DFT results

Crystal; Space group; Case; observed; Theory; Calculated electronic band gap [eV]
tetragonal Pb2HfTiO6; I4mm, #107; at 5 gigapascals; -; rev-vdW-DF2; 2.28
triclinic Hf3NbN4; P-1, #2; C2/m chemical order, 42% hetero-pairs; -; GGA-PBE; 0.00
orthorhombic W2O3S3; Cmm2, #35; -; -; GGA-PBE; 0.00
rhombohedral ZnHgSeTe; R3m, #160; -; -; B3LYP; 0.37
trigonal ZrWSe2Te2; P3m1, #156; -; -; GGA-PBE; 0.00
Ga4InN5; R-3m; -; Ga4InN5 (alloy, P63mc): band gap = 2.58 eV (film, 51 nm, band-edge photoluminescence peak); GGA-PBEsol; 0.45
trigonal W2SSe3; P3m1, #156; -; -; r2SCAN+rVV10; 1.06
CdCl2-type CdBr2; R-3m, #166; -; band gap = 4.5 eV; PBE+D3; 2.73